According to r2SCAN+U+rVV10, Tl2Fe2Cl7 (Imma) has a computed least direct gap of 1.64 eV. At the r2SCAN+U level, iron hafnium oxide (Fe₂HfO₅) (P-1, triclinic) shows a computed least direct gap of 2.74 eV. At the r²SCAN level, monoclinic thallium gallium diselenide shows a computed least direct gap of 1.77 eV. At the r2SCAN+rVV10 level, magnesium beryllium telluride (MgBeTe₂) (P3m1, trigonal) shows a computed least direct gap of 2.39 eV. According to r2SCAN+U, Na₂BaMn(PO₄)₂ (P-3m1, trigonal) has a computed least direct gap of 4.54 eV. At the r²SCAN level, Y3O5 (C2) shows a computed least direct gap of 0.34 eV. According to HSEsol, CsInCl3 (Fm-3m) has a computed least direct gap of 2.85 eV, a computed band gap with spin-orbit coupling of 2.17 eV, a density of 3.62 g/cm³ and an energy above competing phases of 25 meV/atom. As measured, CsInCl3 (charge-ordered distorted double perovskite, I4/m) has an optical gap of 3.0 eV (300 K, optical absorbance) and an optical gap of 2.9 eV (300 K, optical absorbance in diamond anvil cell). According to r2SCAN0, cesium metaphosphate (P2₁/c, monoclinic) has a computed least direct gap of 8.32 eV, a density of 3.80 g/cm³ and an energy above competing phases of -89 meV/atom. At the r2SCANh level, lithium platinum sulfide (Li₂PtS₃) (P-31m, trigonal) shows a computed least direct gap of 1.93 eV, a density of 5.21 g/cm³ and an energy above competing phases of 52 meV/atom. According to r2SCAN+rVV10, Mg₃SbP (P6₃cm, hexagonal) has a computed least direct gap of 2.20 eV. At the HSE level, Mn5Fe2S8 (P2) shows a computed least direct gap of 2.05 eV. At the HSE level, HoCu2O4 (C2/c) (remark: 4f levels left out) shows a computed least direct gap of 1.88 eV. At the HSE level, CaAs2O6 (P-31m) shows a computed least direct gap of 6.01 eV. According to HSE, Mn(N2H4)(SO4) (Pccn) has a computed least direct gap of 5.38 eV. At the r2SCAN+rVV10 level, PtWCl6 (C2/m) shows a computed least direct gap of 0.62 eV. According to r²SCAN, NaLiCuOF₂ (P1, triclinic) has a computed least direct gap of 0.59 eV.